First-principles data

formula  space group  functional  calculated width of the largest electronic gap close to E_F [eV]  calculated energy of the lowest unoccupied state relative to the highest occupied state [eV]  measured
α-Si3N4  P31c  HSE06@PBE  6.099  6.099  optical gap 5.6 eV (powder, diffuse reflectance edge)